Compound, Space group, System, Functional, Result, measured
monoclinic V₂FeO₇, C2/c, -, r2SCAN+U, E_form -1.95 eV/atom, -
monoclinic ordered CsBa₀.₅Sr₀.₅I₃, P2₁/c, -, r2SCAN+rVV10, computed band gap 4.64 eV, -
hexagonal Pt₂EuSb, P6₃/mmc, -, DFT (r2SCAN), computed band gap 0.00 eV, -
monoclinic Ti₂Fe₂O₇, Cm, -, r2SCAN+U, E_form -2.55 eV/atom, -
monoclinic SrBaI₃, Cc, -, r2SCAN+rVV10, magnetic moment 0.00 Bohr magnetons per atom, -
monoclinic TiLiNaO₃, C2/m, -, DFT (r2SCAN), elastic shear modulus 75 GPa; Young's modulus of elasticity 185 GPa, -
LiPbBr3, Cmcm, -, r2SCAN+rVV10, magnetic moment 0.00 Bohr magnetons per atom, -
tetragonal Mn₃Ge, I4mm, -, DFT (r2SCAN), volume per atom 13.8 A^3/atom, -
tetragonal WLiRb₂Cl₆, P4/mmm, -, r2SCAN+U+rVV10, magnetic moment 0.00 Bohr magnetons per atom, -
RbPO3, P21/c, -, DFT (r2SCAN), crystal density 3.29 g/cc; energy relative to competing phases -85 meV per atom; E_coh per atom 4.98 eV/atom, -
tetragonal PdNi, P4/nmm, "double counting: fixed, kelvin: 600", "PBEsol+DMFT at 600 K with a fixed double counting, paramagnetic", "DMFT-calculated electronic gap of the paramagnet 0.0 eV; DMFT quasiparticle mass enhancement m*/mb 2.2; Sommerfeld parameter γ per f.u. in dynamical mean-field theory (DMFT) 34.0 mJ/(mol K²); max. long-lived local moment mz (DMFT, PM phase) 0.5 μB; maximum instantaneous local moment along a single axis (DMFT) 1.06 μB", -
orthorhombic CdK₂O₂, Pbcn, -, DFT (PBE), volume per atom 19.9 A^3/atom, volume 19.20 Å³/atom (diffraction)